Benchmark for C3H7NNiO7 (P212121)

Volume
- calculated, r²SCAN+U+rVV10: 9.72 Å³/atom
- experiment: 9.93 Å³/atom (293 K, diffraction)